Calculated properties

When Sr2CuSi (Amm2) is calculated with PBEsol, the cell volume per atom is 27.1 Å3/atom.

We ran PBEsol on Pb4S3Te (Amm2) and found that its cell volume per atom is 27.7 Å3/atom.

When YInGe2O7 (No. 5) (+1% biaxial strain parallel to (001)) is calculated with r2SCAN, the cell volume per atom is 13.5 Å3/atom.

When HfPtZn (No. 63) is calculated with LDA, the cell volume per atom is 16.3 Å3/atom.

We ran HSE06 on Zn2SnSe3S (No. 8) and found that its cell volume per atom is 25.4 Å3/atom.

When SrPb3S4 (No. 166) ([1-100] axis strained uniaxially by +1%) is calculated with PET-OMAD-S (machine-learned potential), the cell volume per atom is 26.2 Å3/atom.

We ran LDA on Hf2CGe (No. 160) and found that its cell volume per atom is 15.2 Å3/atom.

We ran PBEsol on Tl2HSeBr (No. 11) (-1.2% biaxial strain parallel to (001)) and found that its cell volume per atom is 26.0 Å3/atom.

When Ca2SnTe3 (P-3m1) is calculated with HSE06, the cell volume per atom is 32.7 Å3/atom.

We ran MACE-MPA-0+D3(BJ) (machine-learned potential) on HfSeH2 (No. 166) (-2% biaxial strain parallel to (0001)) and found that its cell volume per atom is 12.0 Å3/atom.

We ran PBEsol on Si5C2Ge3 (No. 160) (at p = 4 GPa) and found that its cell volume per atom is 15.7 Å3/atom.

When RuSn (No. 198) is calculated with PBEsol, the cell volume per atom is 16.9 Å3/atom.

When La2GaSe (No. 166) is calculated with r2SCAN, the cell volume per atom is 30.1 Å3/atom.

We ran SG4 on Cs2Pb2I2Cl3Br (Amm2) and found that its cell volume per atom is 39.4 Å3/atom.

We ran AM05 on MgCd4SeTe4 (No. 44) and found that its cell volume per atom is 32.8 Å3/atom.

When LiRhPdZn (F-43m) is calculated with SCAN+rVV10, the cell volume per atom is 12.9 Å3/atom.

We ran r2SCAN on LaCu2BiO2Se2 (P4mm) (+0.5% biaxial strain in the (100) plane) and found that its cell volume per atom is 17.9 Å3/atom.

We ran MS0 on Ir2CuAl (No. 225) and found that its cell volume per atom is 12.9 Å3/atom.

When ferroelectric LiNbO3 (R3c) (+1% biaxial strain in the (0001) plane) is calculated with PBEsol, the cell volume per atom is 10.7 Å3/atom. Experimentally, unstrained LiNbO3 (R3c) has a volume of 10.63 Å³/atom (293 K, diffraction).

We ran PET-OMat-S+D3(BJ) (machine-learned potential) on MgZn3O4 (No. 121) ([100] axis strained uniaxially by +0.5%) and found that its cell volume per atom is 12.1 Å3/atom.

We ran r²SCAN+SOC on LaPdGe2Si (No. 107) and found that its cell volume per atom is 19.6 Å3/atom.

We ran TM on KIrS2 (No. 164) and found that its cell volume per atom is 20.1 Å3/atom.

We ran LDA on In2GaAlSe4 (No. 5) (+1.5% biaxial strain parallel to (001)) and found that its cell volume per atom is 26.3 Å3/atom.

When Sr2CdO3 (I4/mmm) is calculated with SevenNet-l3i5+D3(BJ) (machine-learned potential), the cell volume per atom is 15.9 Å3/atom.